First-principles data

According to DFT-r2SCAN, In3Al2P4As [C2] has a mean atomic volume of 24 Å³/atom.
According to PET-OMat-S (machine-learned potential), Ag₆Ni₅Co₃Ru₂ [P1] has a mean atomic volume of 14 Å³/atom.
According to EAM (force field), Pt₂Pd₃Fe₄ [Imm2] has a mean atomic volume of 13 Å³/atom.
At the SevenNet-0 (machine-learned potential) level, MoB [Pnma] shows a mean atomic volume of 10 Å³/atom. Measurements on MoB (I41/amd) find a volume of 10.23 Å³/atom (diffraction).
According to PET-OMat-S (machine-learned potential), V₄C₃ [R3̄m] has a mean atomic volume of 10 Å³/atom.
According to DFT-HSE06, Hf5ZrP2As2 [Amm2] has a mean atomic volume of 19 Å³/atom.
At the DFT-PBEsol level, Ba2Sn3O8 [C2/m] shows a mean atomic volume of 16 Å³/atom.
At the DFT (LDA) level, SnZrS₄ [P2₁/m] shows a mean atomic volume of 21 Å³/atom.
According to SevenNet-l3i5 (machine-learned potential), Zr₃O₄ [Fmmm] has a mean atomic volume of 13 Å³/atom.
At the DFT-HSE06 level, Ca₅SrSSe₃Te₂ [Cm] shows a mean atomic volume of 29 Å³/atom.
At the SOGGA level, LuAg5 [C2/m] shows a mean atomic volume of 18 Å³/atom.
At the DFT-r2SCAN level, Sn₃Si₂ [R3m] shows a mean atomic volume of 29 Å³/atom.
At the r²SCAN+D3(BJ) level, TlAu3O6 [C2/m] shows a mean atomic volume of 14 Å³/atom.
According to mBEEF, PbMgBa₆O₂ [Fm3̄m] has a mean atomic volume of 34 Å³/atom.
According to DFT-r2SCAN, Zn₄Ba₂SiGe₃O₁₄ [Pm] has a mean atomic volume of 15 Å³/atom.
According to DFT-r2SCAN, RuNiLaGe₂ [I4̄m2] has a mean atomic volume of 18 Å³/atom.